DFT results

GGA-PBEsol run on TiW3 in C2/m, +2% uniaxial strain along [010] finished: volume = 16 Å³ per atom
r²SCAN run on ZrHfPb2O6 in P4mm finished: calculated band gap = 2.6 eV
LDA run on V3Nb3As2 in R32 finished: volume = 14 Å³ per atom
r²SCAN run on AgAu2Sn in Pmm2, +3.6% uniaxial strain along [010], other dimensions held finished: mean distance to the nearest neighbour = 2.946 Å, shortest distance from Ag to its first shell of neighbours = 2.941 Å, longest distance from Ag to its first shell of neighbours = 3.075 Å
GGA-PBE run on Na2LiAg2F5 in Imm2, at 6 GPa finished: longest distance from F to its first shell of neighbours = 2.430 Å, change in volume = -9.166 %
PBE+D3 run on MgHgS2 in R3m (remark: without LO-TO splitting) finished: highest zone-center phonon frequency = 343 cm⁻¹
GGA-PBE run on La2NiSnO6 in P21/c, no spin finished: lattice constant a = 5.643 Å, lattice constant b = 5.809 Å, lattice constant c = 9.784 Å, density = 6.937 g/cm³, mean distance to the nearest neighbour = 2.150 Å
GGA-PBEsol run on hexagonal La2O3 in P-3m1, -1% biaxial strain in the (0001) plane finished: lattice constant a = 3.866 Å, lattice constant c = 6.114 Å, density = 6.838 g/cm³, mean distance to the nearest neighbour = 2.403 Å, shortest distance from O to its first shell of neighbours = 2.331 Å, longest distance from O to its first shell of neighbours = 2.690 Å [lab value: unstrained La2O3 (P-3m1): a = 3.93, c = 6.12 Å (powder X-ray diffraction), density = 6.51 g/cm³ (approximate)]
HSE06@PBE run on BaCaHf2O6 in Pm, +1.5% uniaxial strain along [010] finished: calculated smallest direct gap = 5.597 eV
SevenNet-0 (machine-learned potential) run on TiHfPb2O6 in Fm-3m, uniaxial strain ε = +1.2% along [110] finished: energy relative to the unstrained cell = 0.876 meV/atom, uniaxial stress, positive in tension = 1.826 GPa
WC run on Pb3PSb in P2, Pmm2 site ordering finished: density of states within about 0.4 eV of the Fermi level = 0.371 states/eV per atom
LDA run on TiWO5 in I4mm finished: volume = 17 Å³ per atom